Computed values

According to PET-OMat-S (machine-learned potential), K2SnCl6 [P21/c] (+2.4% biaxial strain in the (010) plane) has an E_strain of 1.235 meV/atom and a mean biaxial stress (tension positive) of 0.273 GPa. At the LDA level, Ga₂SbCl [P-6m2, #187] shows an electronic DOS in a window of about ±0.2 eV centered on the Fermi energy of 0.242 states/eV per atom. At the PBEsol level, L10 NiFe [P4/mmm] (+2.4% biaxial strain in the (001) plane, other dimensions held) shows an average nearest-neighbor distance of 2.520 Å, a smallest first-neighbour distance of nickel of 2.520 Å and a longest Ni–neighbour distance in the first coordination sphere of 2.535 Å. At the PBE level, HfTiC2 [R-3m] (-1.5% biaxial strain in the (0001) plane) shows an atomic volume of 11.2 Å3/atom. According to PBE+D3(BJ), TaWMo₂S₈ [Pmm2, #25] has an atomic volume of 17.6 Å3/atom. At the PBE+D3(BJ) level, InGaSe2 [R3m] shows a calculated smallest direct gap of 0.325 eV. According to B3LYP, gamma-cuprous iodide has a calculated electronic band gap of 3.07 eV. As measured, it has a band gap of 3.12 eV (γ, zincblende, 0 K, direct). At the PBEsol level, cristobalite-type boron arsenate (+1.5% biaxial strain in the (110) plane, other dimensions held) shows a total (electronic + ionic) dielectric constant of 5.8. According to optB88-vdW, HfMoCN [P3m1, #156] has an electronic DOS in a window of about ±0.2 eV centered on the Fermi energy of 0.369 states/eV per atom and a Fermi-surface average of vF of 3.814 10⁵ m/s. At the PBEsol level, CdPbTe₂ [P-4m2, #115] shows a harmonic mean of the directional hole effective masses of 0.508 m_0. According to PBE, cubic perovskite yttrium orthoaluminate has a harmonic mean of the directional hole effective masses of 0.740 m_0. At the MACE-MPA-0 (machine-learned potential) level, vanadium dioxide(B) (+1% biaxial strain in the (100) plane) shows an atomic volume of 12.2 Å3/atom. As measured, unstrained VO2 (C2/m) has a volume of 11.42 Å³/atom (diffraction).